| Crystal | Symmetry | Theory | Eem(Mn²⁺) [eV] |
|---|---|---|---|
| Mg3Ca4Sr2Ba3Si6O24 | #143 | a hybrid's calculation of manganese's light (HSE06 ΔSCF on r2SCAN+U's structure, scaled to measurement) | 1.896 |
| InCaI3 | #63 | a hybrid's calculation of manganese's light (HSE06 ΔSCF on r2SCAN+U's structure, scaled to measurement) | 2.04 |
| rock-salt magnesium selenide | - | a hybrid's calculation of manganese's light (HSE06 ΔSCF on r2SCAN+U's structure, scaled to measurement) | 1.904 |
| Tl2Zn3F8 | C2/m | a hybrid's calculation of manganese's light (HSE06 ΔSCF on r2SCAN+U's structure, scaled to measurement) | 2.034 |
| ordered Sr2.5Ca0.5AlO4F | #42 | a hybrid's calculation of manganese's light (HSE06 ΔSCF on r2SCAN+U's structure, scaled to measurement) | 1.838 |
| ZnGa2S4 (zinc thiogallate) | #111 | a hybrid's calculation of manganese's light (HSE06 ΔSCF on r2SCAN+U's structure, scaled to measurement) | 1.973 |
| calcium magnesium metasilicate diopside | - | a hybrid's calculation of manganese's light (HSE06 ΔSCF on r2SCAN+U's structure, scaled to measurement) | 1.823 |
| MgBa2F6 | #139 | a hybrid's calculation of manganese's light (HSE06 ΔSCF on r2SCAN+U's structure, scaled to measurement) | 1.984 |
| Bi2Ca2O5 | #2 | a hybrid's calculation of manganese's light (HSE06 ΔSCF on r2SCAN+U's structure, scaled to measurement) | 1.729 |
| CaTeO4 (calcium tellurate) | #60 | a hybrid's calculation of manganese's light (HSE06 ΔSCF on r2SCAN+U's structure, scaled to measurement) | 2.203 |
| ordered Mg0.2Cd0.8S | #82 | a hybrid's calculation of manganese's light (HSE06 ΔSCF on r2SCAN+U's structure, scaled to measurement) | 2.183 |
| orthorhombic zinc silicon nitride | - | a hybrid's calculation of manganese's light (HSE06 ΔSCF on r2SCAN+U's structure, scaled to measurement) | 2.052 |